DFT results

With MACE-MPA-0 (machine-learned potential), we obtain for AsBaCeNaO6 in F-43m a single-crystal elastic constant C11 of 243.8 GPa, a single-crystal elastic constant C12 of 73.50 GPa and a single-crystal elastic constant C44 of -859.2 GPa.
Calculations on Ba4O14SrV5 in P-3m1 with PBE+U yield a net spin moment of 0.21 μB per atom.
Calculations on Ge2NaZn2 in I4/mmm (-1% uniaxial strain along [001]) with PBE+D3(BJ) yield a volume of 18.9 Å³ per atom.
With r2SCAN meta-GGA, we obtain for CdHgSTe in P3m1 (+0.8% biaxial strain in the (0001) plane) a lowest q = 0 optical phonon frequency ν_opt (minus sign if imaginary) of 19.85 1/cm.
Calculations on Hg2Te3Zn in C2 (-2% biaxial strain in the (100) plane) with DFT (PBEsol) yield a computed lowest direct band-gap energy E_dir of 0.643 eV.
Calculations on tetragonal SrC2 in I4/mmm with DFT (PBE) yield a computed lowest direct band-gap energy E_dir of 2.479 eV.
Calculations on CuO6Pb2Te in I4/m (+1% biaxial strain in the (001) plane) with DFT (PBEsol) (remark: doubtful: the gap is so narrow that the bands may be inverted) yield a hole effective mass m_h* harmonically averaged over directions of 1.051 m0.
With PET-MAD-S 1.6 (machine-learned potential), we obtain for C2HfSi in P3m1 (remark: without LO-TO splitting) a highest Γ-point phonon frequency of 913 1/cm.
In the lab, Li2S (Fm-3m) shows a volume of 15.62 Å³/atom (diffraction). Calculations on antifluorite Li2S in Fm-3m with DFT (PBE) yield a volume of 15.4 Å³ per atom.
When K3Sb (hexagonal, P63/mmc) is measured, the band gap is 1.1 eV (n-type photocathode). With GW (G₀W₀@PBEsol), we obtain for K3Sb in P63/mmc (at 3 GPa) a computed lowest direct band-gap energy E_dir of 1.118 eV.
With SevenNet-l3i5+D3(BJ) (machine-learned potential), we obtain for CNa2SSr2 in P-6 a B_0 of 46 GPa.
With LDA (VWN), we obtain for a two-dimensional crystal of copper(I) iodide (CuI) (remark: doubtful) a hole effective mass m_h* harmonically averaged over directions of 0.742 m0.
Calculations on PbS2Zn in P4/mmm with PET-OMat-S (machine-learned potential) yield a heat of formation of -0.32 eV per atom.
With LAK, we obtain for Cd2PtZn in P4/mmm (remark: doubtful: it includes the strain energy of another functional's geometry) a heat of formation of -0.10 eV per atom.
Measurements on unstrained BaO (NaCl type, Fm-3m) find a smallest direct gap of 3.98 eV (single crystal, 2 K, direct gap at X point). With HSE06 hybrid DFT, we obtain for barium oxide (BaO) in P4/nmm (on the lattice of PbO) a computed lowest direct band-gap energy E_dir of 3.846 eV.
With DFT-LDA, we obtain for BaO6PbZr2 in P4/mmm a calculated density of 7.334 g/cm3, a mean NN distance of 2.232 angstrom, an a-axis lattice constant of 4.132 angstrom, a cell length c of 8.259 angstrom and a shortest interatomic distance involving Pb of 2.914 angstrom.
Calculations on nickel stannate (NiSnO3) in R3c with r2SCAN meta-GGA (remark: doubtful) yield a hole effective mass m_h* harmonically averaged over directions of 7.272 m0.
With revPBE, we obtain for LiNaNbO6Ta in R3 (-3% biaxial strain in the (11-20) plane) a total energy per atom referenced to zero strain of 15.09 meV per atom and a half-trace of the in-plane stress tensor (compression negative) of -7.206 GPa.
Calculations on BaPtSb in P-6m2 with MACE-MPA-0 (machine-learned potential) yield a volume of 30.6 Å³ per atom.
As measured, InP (F-43m) has a volume of 25.41 Å³/atom (diffraction). Calculations on indium phosphide (InP) with GFN1-xTB (tight binding) yield a volume of 26.7 Å³ per atom.
With SevenNet-l3i5 (machine-learned potential), we obtain for Al2NiRu in P4mm (+1.5% uniaxial strain along [001]) a total energy per atom referenced to zero strain of 1.342 meV per atom and a uniaxial stress σ (positive in tension) of 2.170 GPa.
Calculations on GeSi3 in P3m1 (+1% biaxial strain in the (10-10) plane) with DFT (PBE) yield a lowest q = 0 optical phonon frequency ν_opt (minus sign if imaginary) of 88.90 1/cm.
Calculations on W4Se5S3 in Cm (-3.6% biaxial strain in the (100) plane) with PBE+D3(BJ) yield an a-axis lattice constant of 26.07 angstrom, a unit-cell parameter b of 3.115 angstrom, a cell length c of 5.386 angstrom, a calculated density of 9.496 g/cm3, a mean NN distance of 2.439 angstrom and a min. W–1NN distance of 2.381 angstrom.
With LAK, we obtain for Au3InNi3Sn in Pmm2 a near-Fermi-level density of states (DOS, window half-width ≈ 0.2 eV) of 0.636 states/eV per atom, a spin polarization P close to the Fermi level of -40.96 % and a largest on-site spin moment of 0.920 μB.
With PET-MAD-S 1.6 (machine-learned potential), we obtain for C4GeSi9 in Cm (+1.5% biaxial strain in the (100) plane) a volume of 14.3 Å³ per atom.
With PBE+D3(BJ), we obtain for SSe2TeTi2 in Cm a near-Fermi-level density of states (DOS, window half-width ≈ 0.2 eV) of 0.319 states/eV per atom.
Calculations on InSbSeTe2 in R3m with DFT-LDA yield a volume of 28.6 Å³ per atom.
Calculations on fluorite-type Al2Cu (-3% biaxial strain in the (001) plane) with SCAN yield a near-Fermi-level density of states (DOS, window half-width ≈ 0.2 eV) of 0.265 states/eV per atom and a Fermi velocity averaged over the Fermi surface of 11.55 10⁵ m/s.
With PET-OMAD-S (machine-learned potential), we obtain for Au3Ag3Sn2 in Pmm2 (+1.6% uniaxial strain along [010], other dimensions held) a total energy per atom referenced to zero strain of 2.066 meV per atom and a uniaxial stress σ (positive in tension) of 2.098 GPa.
Calculations on Ga5InS2Se4 in Cm with HSE06@PBE yield a computed band gap of 1.61 eV.
Calculations on Ag3Cu3SbSn in Pmm2 (+1% biaxial strain in the (001) plane) with DFT (PBEsol) yield a volume of 16.5 Å³ per atom.
Calculations on O6SnSr2Ti in P4/mmm (at 5 GPa) with DFT (PBEsol) yield a dilatation ΔV/V of -2.720 %.